DFT results

Cr1 N1 W1 (space group No. 129), +2% uniaxial strain along [110] | PBEsol | average DOS within approximately ±0.2 eV of the Fermi level: 0.511 states/eV per atom | strain energy E$_{s}$: 7.533 meV/atom | tension-positive uniaxial stress: 11.73 GPa
In1 N5 Sc4 (space group No. 166) | PBEsol | calculated smallest valence-to-conduction band gap at the same k-point: 1.344 eV
Al1 As3 Ga1 In1 (space group No. 44) | HSE06 | calculated smallest valence-to-conduction band gap at the same k-point: 1.067 eV
γ-Ni, spins ferromagnetic | AM05 | average DOS within approximately ±0.4 eV of the Fermi level: 1.519 states/eV per atom | spin polarization around the Fermi energy: -67.89 % | highest spin moment of any atom: 0.689 μB [experiment: Ni (Fm-3m): ordered moment 0.62 μB (for Ni, neutron scattering)]
Cu1 Fe1 Li2 O4 (space group No. 119) | PBEsol | cell volume per atom: 8.4 Å^3/atom
As1 In3 P1 Sb1 (space group No. 156) | PET-OMat-S (machine-learned potential) | shear modulus (VRH average): 21.36 GPa | E$_{VRH}$: 55.22 GPa | elastic tensor component C$_{11}$: 76.00 GPa | elastic tensor component C$_{12}$: 28.94 GPa | elastic tensor component C$_{13}$: 26.44 GPa | elastic tensor component C$_{33}$: 84.11 GPa
CsTlP2S6 (space group Imm2), +2.4% biaxial strain in the (100) plane | PBE0@PBE | calculated smallest valence-to-conduction band gap at the same k-point: 3.573 eV
Ge2 S1 Se1 (space group No. 31), -0.5% uniaxial strain along [100] | GW (G0W0 from PBE) | calculated band gap: 1.09 eV [experiment: unstrained Ge2 S1 Se1 (alloy, Pnma): band gap 1.38 eV (polarised absorption and photoreflectance)]
rock salt MgTe, at 3 GPa | r2SCAN+SOC | relative enthalpy (H − H$_{wurtzite}$): -59.16 meV/atom
Ca1 Se6 Sn2 Sr1 (space group No. 123) | r²SCAN | ΔH$_{f}$: -0.75 eV per atom
MgZn5O6 (space group P3m1), +2% uniaxial strain along [1-100], other dimensions held | HSE06@PBE | calculated band gap: 2.74 eV
C2 Si1 Zr1 (space group No. 186) | PBEsol (remark: without LO-TO splitting) | highest-frequency Γ mode without LO–TO splitting: 820 1/cm
BaSrTi2O6 (space group Amm2), -4.5% uniaxial strain along [001] | HSE06 | calculated band gap: 3.10 eV [experiment: Ba0.5Sr0.5TiO3 (alloy, Pm-3m): optical gap 3.96 eV (film)]
O4 Sn1 Zr1 (space group No. 65), -2% biaxial strain in the (010) plane | PBEsol | cell volume per atom: 12.1 Å^3/atom
Ge2 Mg1 O6 Zn1 (space group No. 8) | MACE-MPA-0 (machine-learned potential) (remark: without LO-TO splitting) | highest-frequency Γ mode without LO–TO splitting: 783 1/cm
24R-SiC (space group No. 160), +4.5% shear strain between [1-100] and [0001] | PET-OMat-S (machine-learned potential) | strain energy E$_{s}$: 10.49 meV/atom | tangential stress: 7.075 GPa